DFT results

[PBE] InGa3S4, 2D slab (remark: doubtful): E_vac − E_VBM = 6.23 eV
[optB88-vdW] Sb4SSe3Te2 [P1], neutral S-on-Se antisite (site 1 of 3), 30-atom cell, from the pure elements: defect formation enthalpy ΔHf = -0.11 eV
[r2SCAN] rock-salt ZrN [Fm-3m], (001) surface, 20.5 Å film: DOS within ~0.2 eV of EF = 0.334 states/eV per atom
[PBE] (0 1 0) HfGe2 surface [Cmcm, #63], 7.4 Å thin film: DOS within ~0.2 eV of EF = 0.529 states/eV per atom
[MACE-MPA-0 (machine-learned potential)] InGaAl3P2As3 [Cm]: compression modulus = 78 GPa
[r2SCAN+D3(BJ)] TaSn3Se8 [C2/m, #12], 2D slab, 1L: ⟨dNN⟩ = 2.646 Å, separation of the outermost nuclei along the surface normal = 3.163 Å, a-axis length = 6.639 Å, b = 7.592 Å
[PBE] zinc-blende AlAs: Voigt–Reuss–Hill shear modulus = 39.73 GPa, Young's modulus (Voigt–Reuss–Hill average) = 99.63 GPa, elastic tensor component C11 = 104.0 GPa, elastic tensor component C12 = 49.20 GPa, elastic tensor component C44 = 50.94 GPa [lab value: shear modulus 44 GPa, Young's modulus 116 GPa, C11 119.3 GPa (zinc blende, 300 K), C12 57.5 GPa (zincblende), C44 59.5 GPa (zinc blende, 300 K)]
[PBEsol] (11-20) Ca2NI surface [R-3m, #166], 3.8 Å thin film: electron affinity χ = 1.95 eV
[PBE] cubic Laves phase YAl2, Pb at the Al position (Pb_{Al}), 1 of 16 replaced: substitutional energy = 0.85 eV
[PBE] Al2AsSb [R3m], (11-20) surface, 6.3 Å film: ⟨dNN⟩ = 2.525 Å, film thickness measured between the outermost atomic centers = 4.943 Å, minimum distance between any two atoms = 2.451 Å
[LDA] (1 1 0) zinc-blende FeN surface [F-43m, #216], 8.9 Å thin film (remark: doubtful): E_surf = 1.98 J/m²
[LDA] (11-20) rhombohedral Bi surface [R-3m, #166], 11.5 Å thin film (remark: doubtful: it includes the strain energy of another functional's geometry): E_surf = 0.49 J/m² [lab value: Bi (phase not stated): mean surface energy 0.501 J/m² (509 to 518 K)]
[PBE] TiTaRe2 [Fm-3m, #225], Nb at the Ti position (Nb_{Ti}), 1 of 8 replaced: DOS within ~0.4 eV of EF = 0.507 states/eV per atom
[PBE] (11-20) TaWN2 surface [P3m1, #156], 7.6 Å thin film (remark: doubtful: the cells may differ in a second way, such as a distortion that only some of them made, so their differences needn't come from the stated change): DOS within ~0.2 eV of EF = 0.442 states/eV per atom
[PBEsol] CdSiP2, (11-20) film, about 8 Å thick (on the ordered crystal's own axes), with Sb for the outermost P: electron affinity χ = 4.42 eV
[LDA] MgAg [R-3m], (10-10) surface, 4.3 Å film: ⟨dNN⟩ = 2.741 Å, film thickness measured between the outermost atomic centers = 3.080 Å, minimum distance between any two atoms = 2.733 Å
[PBE] LuIn3 [Pm-3m, #221], Sc at the Lu position (Sc_{Lu}), 1 of 8 replaced (remark: doubtful): DOS within ~0.4 eV of EF = 0.366 states/eV per atom
[PBEsol] (1 0 0) MnVO4 surface [Cmmm, #65], 9.4 Å thin film: DOS within ~0.2 eV of EF = 0.329 states/eV per atom, spin polarisation in the vicinity of the Fermi level = 14.75 %, maximum spin magnetic moment on a single atom = 2.712 μ_B
[PET-OMat-S (machine-learned potential)] Fe2Co3Ga [P4/mmm]: lowest ω_opt(Γ) (< 0 if imaginary) = 135.3 cm-1
[PBEsol] (1 1 0) TiW4 surface [C2/m, #12], 8.4 Å thin film: ⟨dNN⟩ = 2.580 Å, film thickness measured between the outermost atomic centers = 7.185 Å, minimum distance between any two atoms = 2.499 Å
[r2SCAN] Pb2ZrTiO6 [P4mm], N substituting for O (next to 1 Zr), 1 in 24: maximum spin magnetic moment on a single atom = 0.546 μ_B
[PBE] α-Si3N4 [P31c], Al substituting for Si (site 2 of 2), 1 in 12 (remark: doubtful): total spin moment ms of the cell = 0.486 μ_B, maximum spin magnetic moment on a single atom = 0.060 μ_B
[PBEsol] (11-20) Mg4S3Te surface [P3m1, #156], 10.4 Å thin film: E_surf = 0.43 J/m²
[LDA] TiMo3Al3 [R3], Zr substituting for Ti, 1 in 5: a-axis length = 11.69 Å, unit-cell edge length c = 2.688 Å, average bond length at the dopant site (11 nearest neighbors) = 2.802 Å, relative change in volume per atom = 1.167 %
[SevenNet-l3i5 (machine-learned potential)] LaPd2Ge2 [I4/mmm, #139], neutral Pd-site vacancy (V_{Pd}), 25-atom simulation cell, with respect to the elemental phases: defect formation enthalpy ΔHf = 1.33 eV
[PBE] In3Al2P4Sb [Cm], (010) surface, 4.1 Å film: E_vac − E_VBM = 5.66 eV
[PBEsol] In2AlGaS6 [R3]: polycrystalline longitudinal sound velocity = 5.344 km s⁻¹, transverse wave speed cT in a polycrystalline solid = 2.630 km s⁻¹, θD from elastic constants = 326.3 K
[LDA+SOC] InGaSe2 [P63mc], sheet, 4 layers (remark: doubtful): electron affinity χ = 5.41 eV
[PBE] Li2MgAg4Zn [C2/m, #12]: a-axis length = 7.875 Å, b = 4.547 Å, unit-cell edge length c = 7.882 Å, theoretical density = 6.678 g cm⁻³, ⟨dNN⟩ = 2.732 Å, mean Zn–neighbor distance (8 nearest neighbors) = 2.751 Å
[PET-OMat-S (machine-learned potential)] W2MoS6, neutral Mo-on-S antisite defect (Mo_{S}) (next to 2 Mo and 1 W) in a sheet, 27-atom simulation cell, with respect to the elemental phases: defect formation enthalpy ΔHf = 5.28 eV
[revPBE+D3(BJ)] In4Te2SeS [Pm, #6]: orientationally averaged effective hole mass (harmonic average) = 0.174 m_0
[PBE] NiRh2S4 [Fd-3m, #227]: theoretical density = 5.674 g cm⁻³, ⟨dNN⟩ = 2.249 Å, a-axis length = 9.724 Å, mean Ni–neighbor distance (4 nearest neighbors) = 2.196 Å [lab value: a = 9.71 Å (cubic spinel, ceramic, X-ray diffraction)]